First-principles data

Sr2CoPd3Ga4 in P-4m2
functional: r²SCAN
remark: doubtful: it relaxed to a cell whose proportions differ from the given one's by over 8%
volume: 19.7 Å³ per atom

anti-ReO3-type sodium nitride
functional: WC
elastic constant C44: 7.19 GPa
Poisson's ratio (Hill average): 0.281
longitudinal speed of sound in a polycrystal: 5.627 km/s
transverse speed of sound in a polycrystal: 3.107 km/s
elastic Debye temperature: 347.3 K

Mn4SnC2As in P-6m2
functional: r²SCAN
remark: not the ground state
density of states within about 0.2 eV of the Fermi level: 0.464 states/eV per atom
spin polarisation near the Fermi level: -4.28 %
largest spin moment on one atom: 2.641 μB

Ba2ZnTeO6 in R-3m
functional: PET-MAD-S 1.6 (machine-learned potential)
remark: without LO-TO splitting
top optical phonon: 738 cm⁻¹

Ni6IrCo in P4/mmm
functional: MACE-MPA-0 (machine-learned potential)
shear modulus (Hill average): 105.1 GPa
Young's modulus (Hill average): 274.5 GPa
elastic constant C11: 410.0 GPa
elastic constant C12: 119.3 GPa
elastic constant C13: 186.0 GPa
elastic constant C33: 317.8 GPa

SrCa2TeN4 in Pmn21
functional: vdW-DF2
calculated smallest direct gap: 1.297 eV

LaZnAg3Si2 in Amm2
functional: vdW-DF-C09
remark: doubtful: the k-mesh, or the interpolation on it, may be too coarse
density of states within about 0.2 eV of the Fermi level: 0.326 states/eV per atom

NbRuCo4 in F-43m, +1.5% biaxial strain in the (111) plane, other dimensions held
functional: MACE-MPA-0 (machine-learned potential)
energy relative to the unstrained cell: 8.418 meV/atom
mean in-plane stress, positive in tension: 6.910 GPa

LiHg2AlSe4 in I-4
functional: PBEsol
lowest optical phonon at the zone centre (negative if imaginary): 29.09 cm⁻¹

UPS in P4/nmm
functional: SevenNet-l3i5 (machine-learned potential)
volume: 18.8 Å³ per atom
experiment: volume = 19.34 Å³/atom (diffraction)

Ti5Zn2Al in I4/mmm
functional: PBEsol
volume: 15.5 Å³ per atom

C26H10F2N4S2 in P-1, pressurized to 2 GPa
functional: LDA
remark: doubtful
hole mass (harmonic mean over directions): 1.748 m_e